compound, symmetry, system, method, volume [Å³/atom], expt.
TaMoB2, "C2, no. 5", -, r2SCAN+SOC, 10.7, -
MoPtZn, "P4mm, no. 99", -, MS1, 14.6, -
TaTiW2, "Fm-3m, no. 225", -, HISS, 16.2, -
AgGa3As2Te2, P-4m2, -, LDA, 25.5, -
alpha-tin, -, +1.2% biaxial strain in the (001) plane, LDA, 34.3, unstrained Sn (Fd-3m): volume 34.19 Å³/atom (diffraction)
V2NbMoSi4, "Pmm2, no. 25", -, PBEsol, 14.0, -
PdAu3N, "Pm-3m, no. 221", -, r2SCAN+rVV10, 15.5, -
Li2LaBiSe3S, "Pm, no. 6", -, LDA, 22.8, -
CoPtSe4, "P2/m, no. 10", -1.5% uniaxial strain along [010], rVV10, 20.1, -
cuprous iodide, "C2/m, no. 12", -, PBEsol+D3(BJ)-ATM, 26.9, CuI (F-43m): volume 29.08 Å³/atom (diffraction)
cesium hexabromotungstate(V), "R-3m, no. 166", +1.5% biaxial strain in the (0001) plane, mBEEF, 37.8, -
CaZnSn, "P63mc, no. 186", -, LDA, 21.9, volume 23.86 Å³/atom (diffraction)
Ni2In3, "P-3m1, no. 164", -, r2SCAN+SOC, 17.6, volume 17.65 Å³/atom (diffraction)
Ag2CdGeS4, I-4, +1.5% biaxial strain in the (001) plane, PBEsol+D3(BJ), 21.9, -
Y2LaInO, "P4/mmm, no. 123", -, r2SCAN+D3(BJ)-ATM, 23.2, -
Ag2As, "P4/nmm, no. 129", -, PET-OMat-S (machine-learned potential), 19.2, -